DFT results

1. alpha-germanium monosulfide, at the r2SCAN+rVV10 geometry: hybrid DFT (HSE06) calculated band gap 1.7 eV [expt.: band gap 1.69 eV (orthorhombic layered, 80 K, optical absorption)]
2. Mg7Si4O14(OH)2 (space group C2): r²SCAN0 calculated band gap 7.9 eV